| Crystal | Space group | System | Theory | Remark | Result | expt. |
|---|---|---|---|---|---|---|
| hcp Co | No. 194 | +2.4% biaxial strain in the (0001) plane, other dimensions held | GGA-PBEsol | - | net magnetization 1.61 μB/atom | unstrained Co (P63/mmc): saturation moment per atom 1.72 μB (bulk) |
| trigonal HfSSe | No. 164 | at 4 GPa | PBE+D3(BJ) | - | cell volume per atom 21.0 Å3/atom | - |
| hexagonal FeNiP | No. 189 | - | GGA-PBEsol | - | DOS near E$_{F}$ (about ±0.2 eV) 0.543 states/eV per atom; spin polarization near the Fermi level -67.15 %; largest local magnetic moment (spin contribution) 1.283 Bohr magnetons | - |
| cubic NaCsGeF$_{6}$ | No. 216 | - | PET-MAD-S 1.6 (machine-learned potential) | - | cell volume per atom 16.9 Å3/atom | - |
| monoclinic Fe$_{2}$CoNiB$_{4}$ | No. 6 | - | PET-OMat-S (machine-learned potential) | - | cell volume per atom 7.9 Å3/atom | - |
| rhombohedral KLuSTe | No. 160 | - | GGA-PBE | without LO-TO splitting | highest-frequency Γ mode without LO–TO splitting 221 cm-1 | - |
| Bi2BrICl4 | - | sheet, +1% biaxial strain in its plane | GGA-PBE | - | m$_{e}$* 0.71 m_0 | - |
| monoclinic InGaAsP | No. 8 | -1% biaxial strain in the (010) plane | GGA-PBEsol | - | cell length a 13.43 angstrom; unit cell dimension b 4.104 angstrom; lattice constant c 6.990 angstrom; D$_{calc}$ 5.086 g/cm³; nearest-neighbor distance averaged over all atoms 2.426 angstrom; shortest Ga nearest-neighbour distance 2.343 angstrom | - |
| NaLi2F3 | I4/mmm | +2% uniaxial strain along [001], other dimensions held | GGA-PBE | - | nearest-neighbor distance averaged over all atoms 2.025 angstrom; shortest Na nearest-neighbour distance 2.189 angstrom; longest center-to-vertex distance in the Na coordination polyhedron 2.290 angstrom | - |
| SnSeTe | - | two-dimensional crystal | DFT-LDA | - | DOS near E$_{F}$ (about ±0.2 eV) 0.603 states/eV per atom | - |
| rhombohedral Ge$_{5}$Si$_{9}$ | No. 160 | -4.5% biaxial strain in the (0001) plane | GGA-PBEsol | - | cell volume per atom 19.5 Å3/atom | - |
| WMn | Cmmm | - | MACE-MPA-0 (machine-learned potential) | - | ΔH$_{f}$ 0.10 eV atom⁻¹ | - |
| BP | Fmm2 | - | GFN1-xTB (tight binding) | - | computed smallest valence-to-conduction band gap at the same k-point 0.788 eV | BP (F-43m): smallest direct gap 4.25 eV (film, photo- and electroreflectance) |
| hexagonal WMoS$_{2}$Te$_{2}$ | No. 187 | - | rVV10 | - | Hill shear modulus 29.44 GPa; modulus of elasticity (Hill average) 73.76 GPa; C$_{11}$ 152.0 GPa; C$_{12}$ 54.33 GPa; C$_{13}$ 13.45 GPa; C$_{33}$ 54.45 GPa | - |
| TaNbS5 | P1 | - | r²SCAN+D3(BJ)-ATM | - | computed smallest valence-to-conduction band gap at the same k-point 0.684 eV | - |
| trigonal HfTaAlC | No. 164 | P-3m1 order with 17% unlike pairs | GGA-PBE | - | ΔH$_{f}$ -0.65 eV atom⁻¹ | - |